Simulation summary

crystal & symmetry & system & theory & magnetization M [Bohr magnetons per atom] & experiment \\
\hline
NiFe & C2/m & - & PBE & 1.64 & NiFe (alloy, Fm-3m): saturation moment per atom 1.64 μB (magnetic induction) \\
Ho$_{2}$O$_{2}$Te & No. 164 & - & PBEsol & 1.53 & - \\
FeNiSbBr & No. 156 & - & PBEsol & 0.51 & - \\
strontium lead ruthenium oxide (SrPbRu$_{2}$O$_{6}$) & No. 121 & - & WC & 0.34 & - \\
intermetallic NiAu & No. 12 & biaxial ε$_{∥}$ = -1%, (100) plane & PBEsol & 0.16 & - \\
VPtSe4 & P-3m1 & - & optB88-vdW & 0.21 & - \\
Mn$_{2}$S$_{3}$O$_{9}$ & No. 176 & - & PBE+U & 0.57 & - \\
L12 Fe$_{3}$Ga & No. 221 & FM spin arrangement & PBE & 1.72 & - \\
TiCr2O6 & P42/mnm & - & PBE+U & 0.44 & - \\
intermetallic Co$_{2}$NiIn & No. 139 & biaxial ε$_{∥}$ = -1.2%, (001) plane & rVV10 & 0.81 & - \\
Sr3PtCrO6 & C2/c & - & r2SCAN & 0.00 & - \\
intermetallic MnFe$_{2}$Pt & No. 25 & uniaxially strained by +3% along [010] & revTPSS & 2.40 & - \\